Computed values

chalcopyrite ZnSnP2 (I-42d), temperature: 300, mass of: Zn, mass: 112.4 by Boltzmann equation in r2SCAN+rVV10, with Zn's mass set to 112.4 => average lattice thermal conductivity at 300 K (BTE, r2SCAN) with the atomic mass of one element changed 31.34 W m⁻¹ K⁻¹, lattice thermal conductivity along the most conductive direction at 300 K (BTE, r2SCAN, atomic mass of one element changed) 32.35 W m⁻¹ K⁻¹, lowest directional κL at 300 K (r2SCAN, phonon BTE, mass of one element altered) 30.83 W m⁻¹ K⁻¹, ratio of κph along the most conductive direction to that along the least conductive at 300 K with one element assigned a different mass (Boltzmann transport, r²SCAN meta-GGA) 1.05, orientationally averaged lattice thermal conductivity κl at 300 K with monoisotopic elements and mass substitution on one species (Peierls–Boltzmann equation, r2SCAN) 34.95 W m⁻¹ K⁻¹, average phonon linewidth-to-frequency ratio at 300 K from the r2SCAN Boltzmann transport equation with the mass of one element modified 0.34 %
Cd2BeTe3 (Cc) by r2SCAN+rVV10 => elastic shear modulus 20 GPa, elastic modulus 52 GPa
USi3 (111) (Pm-3m) by r2SCAN => work function 3.83 eV
Al2TeSe2 (I4_1md) by Boltzmann equation in r2SCAN+rVV10 => wave-like tunneling fraction of the lattice thermal conductivity at 300 K from the Boltzmann transport equation with r2SCAN 2.07 %, ratio of largest to smallest principal lattice thermal conductivity at 300 K from the phonon Boltzmann equation at the r²SCAN level 1.09, 300 K lattice thermal conductivity (LTC) in the lowest-κ direction from r2SCAN Boltzmann transport calculations 3.51 W m⁻¹ K⁻¹, average relative linewidth ⟨Γ/ω⟩ at 300 K from the r2SCAN phonon Boltzmann equation 1.08 %, average lattice thermal conductivity at 300 K (r2SCAN+rVV10) 3.61 W m⁻¹ K⁻¹
Rb2GeS3 (C2/m) by HSE06 => calculated band gap 3.41 eV
Zn2SiO4-III by DD-r2SCANH with spin-orbit coupling => DD-r²SCANH Eg(min. direct) − Eg(fundamental) 0.00 eV
RbScPo2 (R-3m) by HSE06 => atomic volume 36.9 Å3/atom
Y2RhAg (P4/mmm) by r2SCAN+rVV10 => E_form -0.59 eV/atom
orthorhombic perovskite YCoO3 by r2SCAN+U => atomic volume 10.2 Å3/atom
α-quartz-type BeF2 by r2SCAN => B0 24 GPa [measured: BeF2 (amorphous): bulk modulus 19 GPa (adiabatic)]
Na2GeS3 (P21/c) by strained cells' stresses (r2SCAN+rVV10) => longitudinal elastic stiffness given to AMSET 41 GPa
ordered CdTe0.25Se0.75 (P-43m), carriers: electrons by PBEsol, with the gap widened to HSE06's => high-frequency dielectric constant with the band gap corrected to the HSE06 value 6.4, static dielectric constant with the band gap corrected to the HSE06 value 9.8
wurtzite CdSe (P63mc) by phonons at Γ and the response to a field (r2SCAN+rVV10) => zero-frequency dielectric constant ε(0) given to AMSET 9.6, effective polar phonon frequency in energy units 26 meV
Nb2VB6 (P6/mmm), (11-26) surface by r2SCAN => work function 4.40 eV
Zn3WN4 (Pmn2_1) by G0W0 with spin-orbit coupling => calculated band gap 3.77 eV [measured: band gap 4.0 eV (powder, diffuse reflectance)]
GaAl2N3 (Cmc2_1), temperature: 300 by r2SCAN => κL along c at 300 K (r2SCAN-BTE) 117.04 W m⁻¹ K⁻¹
Cu2Nb8O21 (C2/m) by r2SCAN => optical dielectric constant 7.41, min. optical phonon freq. (Γ point) 55 cm⁻¹, top of the phonon spectrum at Γ with the LO–TO correction applied 978 cm⁻¹, mean infrared-active phonon frequency 161 cm⁻¹
ScAlO3 (P63cm) by Boltzmann equation in r2SCAN => wave-like tunneling fraction of the lattice thermal conductivity at 300 K from the Boltzmann transport equation with r2SCAN 5.60 %, ratio of largest to smallest principal lattice thermal conductivity at 300 K from the phonon Boltzmann equation at the r²SCAN level 1.05, 300 K lattice thermal conductivity (LTC) in the lowest-κ direction from r2SCAN Boltzmann transport calculations 17.23 W m⁻¹ K⁻¹, average relative linewidth ⟨Γ/ω⟩ at 300 K from the r2SCAN phonon Boltzmann equation 1.22 %, BTE-calculated mean phonon thermal conductivity κph at 300 K using the r²SCAN functional 17.50 W m⁻¹ K⁻¹
Au2SiO3 (110) (Cmcm) by r2SCAN => valence band maximum below the vacuum level 5.92 eV
SrAg4Cd (11-21) (P-6m2) by PBEsol => surface energy per unit area 0.83 J/m2
Ca3PN (Pm-3m) by r2SCAN+rVV10 => volumetric mass density 2.67 g cm⁻³, ΔE vs. competing phases 26 meV atom⁻¹, cohesive energy 4.25 eV/atom
KInTe2 (I4/mcm) by an independent-particle absorption spectrum (r2SCAN+rVV10, shifted to HSE06's gap) => independent-particle birefringence Δn in the long-wavelength limit 0.292, spread of the absorption onset energy E_onset between polarisations 0.17 eV, index of refraction n(λ → ∞) at the independent-particle level 2.64, ε∞ (IPA) 6.98, theoretical maximum solar cell efficiency for a film 50 nm thick 4.7 %, calculated optical absorption edge minus bandgap 0.79 eV
NiZnSb (F-43m) by r2SCAN, with a core hole => site-averaged nickel 2p3/2 XPS binding energy calculated with a core hole 852.68 eV, largest Ni 2p3/2 core-level shift between any two sites 0.00 eV
GaVO4 (C2/m) by r2SCAN+U => atomic volume 11.7 Å3/atom